DFT results

| Compound | Space group | Case | experiment | Theory | Remark | Mean atomic volume [A^3/atom] |
|---|---|---|---|---|---|---|
| ScCu4Cd | F-43m | - | - | PET-MAD-S 1.6 (machine-learned potential) | - | 14.2 |
| RhAg | Pm-3m, no. 221 | - | - | PBEsol | - | 15.3 |
| Hf<sub>4</sub>CoP | I422, no. 97 | - | - | PET-OMat-S (machine-learned potential) | - | 17.9 |
| AlSb | F-43m | -3% uniaxial strain along [111] | unstrained AlSb (F-43m): volume 28.86 Å³/atom (diffraction) | LDA | - | 28.0 |
| Ta2MoPd | P4/mmm | - | - | HSE06 | - | 16.5 |
| TiPd<sub>2</sub>O<sub>6</sub> | P-31m, no. 162 | - | - | PBEsol | - | 10.2 |
| Rh<sub>3</sub>CoGa<sub>2</sub> | P-3m1, no. 164 | - | - | PET-OMat-S (machine-learned potential) | - | 13.6 |
| TiCu<sub>3</sub> | Pmmn, no. 59 | uniaxial [100] strain of -1.5% | - | SG4 | - | 12.4 |
| SnTaNbO6 | Cm | -1% biaxial strain in the (001) plane | - | Hartree-Fock | doubtful: it relaxed to a cell whose proportions differ from the given one's by over 8% | 16.6 |
| CsK<sub>2</sub>RbAu<sub>2</sub>P<sub>2</sub> | Pm, no. 6 | (001) biaxial strain, ε = +2% | - | HSE06 | - | 32.0 |
| half-Heusler YPdSb | F-43m, no. 216 | - | - | rSCAN | - | 23.6 |
| Sn4Se3S3 | P2/m | - | - | r²SCAN+rVV10 | - | 24.6 |
| SrCaY2Au4Zn4 | C2/m | - | - | HSE06 | - | 22.7 |
| HfNb<sub>2</sub>RuN<sub>4</sub> | P3m1, no. 156 | - | - | PET-OMat-S (machine-learned potential) | - | 11.2 |
| ZrPt3B | Pm-3m | - | - | r²SCAN | - | 15.4 |
| GaSF | P3m1 | - | - | r²SCAN+D3(BJ) | - | 19.1 |
| Cd<sub>4</sub>Zn<sub>2</sub>S<sub>3</sub>Se<sub>3</sub> | P3m1, no. 156 | - | - | MACE-MPA-0 (machine-learned potential) | - | 26.0 |
| ordered Zn<sub>0.5</sub>Hg<sub>0.5</sub>O | C2/c, no. 15 | (001) biaxial strain, ε = -3% | - | r²SCAN | - | 13.0 |
| Co<sub>4</sub>Ni | Immm, no. 71 | (100) biaxial strain, ε = +2.4% | - | HSE06 | - | 12.2 |
| In<sub>5</sub>AlSb<sub>6</sub> | R3, no. 146 | - | - | SevenNet-0 (machine-learned potential) | - | 35.5 |
| Ti<sub>2</sub>GaN MAX phase | - | - | - | PET-OMAD-S (machine-learned potential) | - | 12.6 |
| Ni<sub>3</sub>Al<sub>2</sub>Sn | P-3m1, no. 164 | - | - | r²SCAN | - | 13.0 |
| Cd<sub>3</sub>Hg<sub>3</sub>S<sub>4</sub>Se<sub>2</sub> | P3m1, no. 156 | - | - | Stillinger-Weber (force field) | - | 25.9 |
| Pd<sub>5</sub>InSb | P4/mmm, no. 123 | - | - | optB86b-vdW | - | 17.3 |
| Pb<sub>2</sub>AlTaO<sub>6</sub> | Fm-3m, no. 225 | under 1.5 GPa | - | PBEsol | - | 11.9 |
| chalcopyrite CuGaS<sub>2</sub> | I-42d, no. 122 | - | volume 18.72 Å³/atom (diffraction) | LDA | - | 17.7 |
| ordered Ge<sub>0.6</sub>Si<sub>0.4</sub> | R-3m, no. 166 | (0001) biaxial strain, ε = +3% | - | PBEsol | - | 22.6 |
| PtAu<sub>5</sub> | Cmmm, no. 65 | - | - | HSE06 | - | 17.1 |
| Ca<sub>3</sub>SeC<sub>3</sub> | P-6m2, no. 187 | uniaxial [0001] strain of -1.5% | - | r²SCAN | - | 18.8 |
| CdZn<sub>4</sub>SSe<sub>4</sub> | I-4m2, no. 119 | - | - | WC | - | 23.2 |
| V<sub>3</sub>Ru | Immm, no. 71 | - | - | PET-OMAD-S (machine-learned potential) | - | 12.9 |
| BiSeCl | R3m, no. 160 | - | - | PET-OMAD-S+D3(BJ) (machine-learned potential) | - | 27.7 |